Calculated properties

chalcopyrite AgGaS2 (I-42d) by HSE06 => theoretical band gap 2.2 eV [experiment: band gap 2.73 eV]
(100) MgLiKTe2 surface (I-4m2, No. 119), against: InP by r²SCAN+rVV10 => semilocal ionisation energy 5.06 eV, semilocal electron affinity 2.25 eV
Sn9CsSe12S6 (P-3m1, No. 164) by r²SCAN+rVV10 => formation energy -0.5 eV per atom
Mg26O25 (Pmmm, No. 47) by r2SCAN => net magnetic moment 0.0 μB per atom